Au3P3H4 (C2/c), start: HSE06 / GW (G₀W₀@HSE06) / calculated E_gap: 3.84 eV
Na2Cu2IrO6 (C2/m) / r2SCAN / maximum atomic magnetic moment μ_max: 0.98 μB / Js: 0.00 T / E(lowest non-FM order) − E(FM): -46 meV per magnetic atom
Zn2TeS (I-42d) / HSEsol / calculated E_gap: 2.48 eV [experimental value: ZnS0.5Te0.5 (alloy): band gap = 2.36 eV]
RbMgAuS2 (Cmme) / HSEsol / ΔEf: -1.12 eV/atom
BeIn2Te4 (I-4) / HSE06 / calculated E_gap: 1.57 eV
chalcopyrite AgAlS2 / r2SCANh / calculated lowest direct bandgap: 3.20 eV / density ρ: 3.89 g/cm^3 / formation energy with respect to competing phases: -87 meV per atom [experimental value: band gap = 3.13 eV (single crystal, room-temperature gap), density = 3.94 g/cm³ (chalcopyrite)]
Fe2VS4 (Cc) / r2SCAN+rVV10 / calculated E_gap: 0.22 eV
FeCoAs (P-62m) / r2SCAN / density ρ: 8.43 g/cm^3 / cohesive energy Ec: 4.12 eV/atom / DOS at the Fermi level: 0.281 per eV per atom
Hf2MnFe3 (P63/mmc) / r2SCAN / maximum atomic magnetic moment μ_max: 2.77 μB / Js: 0.95 T / magnitude of the spin polarization at the Fermi level: 30 % / E(lowest non-FM order) − E(FM): 38 meV per magnetic atom
Rb6V11O28 (Cm) / r2SCAN+U / average volume per atom: 15.4 Å³ per atom
ScCoCuAl (F-43m) / r2SCAN / calculated E_gap: 0.00 eV
V6RhSi (Pm-3) / r2SCAN / average volume per atom: 13.1 Å³ per atom
CaBiO2Br (P2_1/m) / HSEsol / average volume per atom: 20.4 Å³ per atom
FeSb2O4 (P42/mbc) / r2SCAN+U / ΔEf: -1.51 eV/atom
Li2TcO3 (C2/m) / PBE / average volume per atom: 9.0 Å³ per atom
antiperovskite Mn3GaC, no spin / r2SCAN / average volume per atom: 10.6 Å³ per atom [experimental value: Mn3GaC (Pm-3m): volume = 11.83 Å³/atom (diffraction)]
Se (C2/c) / HSE06 / calculated lowest direct bandgap: 1.03 eV [experimental value: Se (P3221): smallest direct gap = 1.95 eV (at an unstated temperature)]
Ba2LuIrO6 (Fm-3m) / r2SCAN / net magnetization: 0.20 Bohr magnetons per atom
CsNiBr3 (P6_3/mmc) / r2SCAN+rVV10 / average volume per atom: 29.7 Å³ per atom [experimental value: volume = 29.66 Å³/atom (100 K, diffraction)]
NaAlB2O5 (P2_1) / r2SCAN / K0: 36 GPa
Cs2ZrSe3 (Cmcm) / HSEsol / ΔEf: -1.57 eV/atom
HgUF6 (P4_2/m) / r2SCAN+U / ΔEf: -3.10 eV/atom
NaFeF4 (P-1) / r2SCAN+U / density ρ: 3.25 g/cm^3 / formation energy with respect to competing phases: 52 meV per atom [experimental value: NaFeF4 (NaNbO2F2 type, P21/c): density = 3.28 g/cm³ (single crystal, measured density)]
PbHfO3 (R3c), gap: HSE06, wavelength: 589, thickness: 500 / r2SCAN with independent particles and HSE06's gap / IPA optical dielectric constant: 5.23
K2FeS2F (P-3m1) / r2SCAN / ΔEf: -1.52 eV/atom
Cs2Ba(O2)2 (I-42d) / r2SCAN / density ρ: 4.67 g/cm^3 / cohesive energy Ec: 3.60 eV/atom
HfIr3B (Pm-3m) / PBE / net magnetization: 0.00 Bohr magnetons per atom
MgSiO3 post-perovskite (Cmcm) / r2SCAN0 / ΔEf: -2.89 eV/atom [experimental value: MgSiO3 (I): formation enthalpy = -1548.9 kJ/mol (298.15 K, HF solution calorimetry)]
CsGaH2 (Cmcm) / r2SCAN / average volume per atom: 22.5 Å³ per atom
CaTiF6 (Fm-3m) / PBE / density ρ: 2.33 g/cm^3 / formation energy with respect to competing phases: -64 meV per atom / cohesive energy Ec: 5.42 eV/atom
NaMnCl4 (Fdd2) / r2SCAN+U / density ρ: 2.50 g/cm^3 / formation energy with respect to competing phases: 25 meV per atom
Ni4CuB4 (Immm) / PBE / K0: 220 GPa